DFT results

We ran PW91 on LiPt3B [P6/mmm] and found that its average volume per atom is 14.7 Å^3/atom. When LiPt3B (P-62m) is measured, the volume is 13.63 Å³/atom (diffraction).

When CaF2 (calcium fluoride) [Fm-3m] is calculated with r²SCAN, the average volume per atom is 13.4 Å^3/atom. Measurements on it find a volume of 13.59 Å³/atom (298 K, diffraction).

We ran GGA-PBEsol on ordered Si0.625Ge0.375 [P-43m] and found that its average volume per atom is 20.9 Å^3/atom.

We ran r²SCAN on In2B3N3P2 [Cm] (at 5 GPa) and found that its average volume per atom is 11.4 Å^3/atom.